When TiGeSi [F222, #22] is calculated with revPBE, the E_form is -0.43 eV/atom.
When GeSi3O8 [C2, #5] is calculated with MACE-MPA-0+D3(BJ) (machine-learned potential), the cell volume per atom is 14.2 A^3/atom.
When zinc-blende indium monoarsenide [F-43m, #216] is calculated with SevenNet-l3i5 (machine-learned potential) (remark: without LO-TO splitting), the highest optical phonon frequency at Γ is 197 cm^-1. Experiment gives InAs (F-43m) a highest zone-centre phonon of 215 cm⁻¹ (polycrystal, far-infrared reflectivity).
When Hf2SSe3 [P3m1, #156] is calculated with DFT (LDA), the E_form is -1.41 eV/atom.
When Mo4SeTe7 [P3m1, #156] (+1% (0001) biaxial strain) is calculated with DFT (LDA) (remark: doubtful: the gap is so narrow that the bands may be inverted), the electron band mass is 0.80 m_e.
We ran DFT-PBEsol on Ni3Cu3Sn2 [Amm2] and found that its electronic density of states near the Fermi level (within about 0.2 eV) is 0.527 states/eV per atom.
We ran DFT-PBE on CdAl13Co2 [Amm2, #38] ((001) in-plane biaxial strain of +1%, no out-of-plane cell relaxation) and found that its theoretical energy band gap is 0.00 eV.
When copper monochloride (CuCl) [Fm-3m, #225] is calculated with DFT-PBEsol, the theoretical smallest valence-to-conduction band gap at the same k-point is 1.789 eV. In experiments on CuCl (F-43m), the band gap is 3.5 eV (direct).
We ran DFT (r2SCAN) on VScF6 [P-31m, #162] and found that its electronic density of states near the Fermi level (within about 0.2 eV) is 0.702 states/eV per atom, its degree of spin polarisation around EF is 100 % and its maximum spin magnetic moment on a single atom is 1.533 μB.
When tungsten monophosphide (WP) [P-6m2, #187] is calculated with DFT-PBE, the electronic density of states near the Fermi level (within about 0.2 eV) is 0.400 states/eV per atom, the average band velocity magnitude at EF is 6.565 10⁵ m/s, the Voigt–Reuss–Hill shear modulus is 142.3 GPa, the Hill Young's modulus EH is 356.7 GPa, the elastic tensor component C11 is 369.4 GPa and the elastic tensor component C12 is 134.6 GPa.
We ran HSE06@PBE on Mg4SSeTe2 [P-42m] (+1% biaxial strain in the (001) plane, other dimensions held) and found that its theoretical smallest valence-to-conduction band gap at the same k-point is 2.621 eV.
When β-elemental tantalum [P4_2/mnm, #136] ((001) in-plane biaxial strain of +1%, no out-of-plane cell relaxation) is calculated with DFT-PBE, the electronic density of states near the Fermi level (within about 0.4 eV) is 0.888 states/eV per atom, the strain energy Es is 4.805 meV/atom and the average in-plane stress (tensile positive) is 4.147 GPa.